First-principles data

## InAlAsSb (R3m)
PBEsol results
a: 4.306 Å
lattice parameter c: 21.33 Å
ρ_calc: 4.923 g/cm3
average nearest-neighbor distance: 2.611 Å
min. internuclear distance: 2.575 Å

## Mg2CdZn2O5 (R3m), manganese replacing zinc (site 1 of 2), 25% Mn doping
PBE results
a: 3.329 Å
lattice parameter c: 41.41 Å
mean distance between the dopant and its 4 nearest neighbours: 2.021 Å
change in average atomic volume: 0.771 %

## TaNbVN3 (P-6)
PBEsol results
a: 5.083 Å
lattice parameter c: 2.808 Å

## HfTi2VO8 (P2), lanthanum replacing hafnium, 1 out of 4
PBEsol results
a: 4.664 Å
unit cell dimension b: 5.536 Å
lattice parameter c: 4.984 Å
mean distance between the dopant and its 6 nearest neighbours: 2.359 Å
change in average atomic volume: 2.135 %

## thortveitite (Sc2Si2O7) (C2/m), Mg substituting for Sc, 25% Mg
PBEsol results
a: 6.392 Å
unit cell dimension b: 8.579 Å
lattice parameter c: 4.720 Å
mean distance between the dopant and its 6 nearest neighbours: 2.126 Å
change in average atomic volume: 0.090 %

## CsLaS2 (R-3m), hafnium replacing lanthanum, 1 out of 7
PBEsol results
a: 4.197 Å
lattice parameter c: 23.78 Å
mean distance between the dopant and its 6 nearest neighbours: 2.598 Å
change in average atomic volume: -4.085 %

## Al4P2AsSb (Pm), Si substituting for P (site 2 of 2), 12.5% Si
PBE results
a: 7.069 Å
unit cell dimension b: 4.044 Å
lattice parameter c: 7.099 Å
mean distance between the dopant and its 4 nearest neighbours: 2.476 Å
change in average atomic volume: 0.512 %

## W3MoSe4Te4 (Pm)
PBE+D3(BJ) results
a: 5.840 Å
unit cell dimension b: 3.387 Å
lattice parameter c: 13.40 Å
ρ_calc: 9.239 g/cm3
average nearest-neighbor distance: 2.592 Å
∠(a, c) of the conventional cell: 91.63 °

## fluorite-type NbH2 (Fm-3m)
PBE results
a: 4.556 Å
measured: a = 4.55 Å (CaF2 type)

## WMoSSe3 (P3m1), In substituting for Mo, 1 in 4
PBE+D3(BJ) results
a: 3.316 Å
lattice parameter c: 12.47 Å
mean distance between the dopant and its 6 nearest neighbours: 2.625 Å
change in average atomic volume: 3.338 %

## TaVO4 (Cmmm), chlorine replacing oxygen (next to 1 Ta and 2 V), 25% Cl doping
PBEsol results
a: 7.720 Å
unit cell dimension b: 6.602 Å
lattice parameter c: 3.046 Å
mean distance between the dopant and its 3 nearest neighbours: 2.474 Å
change in average atomic volume: 19.03 %

## MgCdZn2O4 (Amm2)
PBE results
a: 3.349 Å
unit cell dimension b: 7.975 Å
lattice parameter c: 8.352 Å
ρ_calc: 4.934 g/cm3
average nearest-neighbor distance: 2.011 Å
min. internuclear distance: 1.991 Å

## Al2CO (P-6m2)
PBEsol results
a: 3.461 Å
lattice parameter c: 4.076 Å

## Al2O3 (R3m)
r2SCAN results
a: 3.003 Å
lattice parameter c: 17.34 Å
ρ_calc: 3.751 g/cm3
average nearest-neighbor distance: 1.864 Å
min. internuclear distance: 1.734 Å
measured: Al2O3 (phase not stated): density 3.96 g/cm³ (298 K, fiber)

## ordered GaSe0.75S0.25, lead replacing gallium (site 4 of 4) in a sheet, 1 out of 16
PBEsol results
a: 3.749 Å
unit cell dimension b: 6.493 Å
thickness d from the bottommost to the topmost atom: 5.103 Å
mean distance between the dopant and its 4 nearest neighbours: 2.766 Å
areal strain based on area per atom: 1.995 %

## Cs4RhCuC4 (P-3m1)
PBEsol results
a: 5.605 Å
lattice parameter c: 10.13 Å
ρ_calc: 4.494 g/cm3
average nearest-neighbor distance: 2.204 Å
min. internuclear distance: 1.281 Å

## ordered Zr0.5Ti0.5Se2 (P2/m), +2.4% biaxial strain in the (100) plane
PBE+D3(BJ) results
a: 5.861 Å
unit cell dimension b: 3.700 Å
lattice parameter c: 6.415 Å

## SnSiGe2 (P3m1)
PBE results
a: 4.158 Å
lattice parameter c: 6.896 Å

## In2AlN3 (P3m1)
PBE results
a: 3.420 Å
lattice parameter c: 16.83 Å

## Fe3CoB4 (Pm), P substituting for B (site 3 of 4), 6.25% P
PBE results
a: 3.983 Å
unit cell dimension b: 3.009 Å
lattice parameter c: 5.402 Å
mean distance between the dopant and its 2 nearest neighbours: 1.982 Å
change in average atomic volume: 2.253 %

## alpha-quartz GeO2
LDA results
a: 4.890 Å
lattice parameter c: 5.614 Å
ρ_calc: 4.484 g/cm3
average nearest-neighbor distance: 1.738 Å
min. internuclear distance: 1.738 Å
measured: a = 4.97, c = 5.65 Å (low-quartz structure, hexagonal), density 4.28 g/cm³ (hexagonal quartz-like)

## low cristobalite (SiO2)
PBEsol results
a: 5.017 Å
lattice parameter c: 6.981 Å
ρ_calc: 2.271 g/cm3
average nearest-neighbor distance: 1.630 Å
min. internuclear distance: 1.630 Å
measured: a = 4.97, c = 6.93 Å (α-cristobalite, 298 K), density 2.3 g/cm³ (cristobalite, tetragonal)

## β-Co
PBEsol results
a: 3.470 Å
measured: a = 3.554 Å (fcc, X-ray diffraction)

## ilmenite CdSnO3 (R-3)
PBE results
a: 5.556 Å
lattice parameter c: 15.28 Å
ρ_calc: 6.810 g/cm3
average nearest-neighbor distance: 2.119 Å
mean separation ⟨d⟩ between cadmium and its 6 closest neighbors: 2.385 Å
measured: a = 5.453, c = 14.96 Å; CdSnO3 (perovskite type, Pnma): density 7.615 g/cm³ (X-ray cell volume)